When BP (F-43m) is measured, the smallest direct gap is 4.25 eV (film, photo- and electroreflectance). At the optPBE-vdW level, zinc-blende BP [No. 216] (-2% uniaxial strain along [110]) shows a theoretical E_g^dir of 3.163 eV. At the HSE level, rhombohedral Cd4HgSTe4 [No. 160] (+0.8% biaxial strain in the (0001) plane) shows a theoretical E_g^dir of 0.737 eV, an energy difference ΔE with respect to the unstrained lattice of 1.003 meV atom⁻¹ and a mean in-plane normal stress in the tension-positive convention of 0.599 GPa.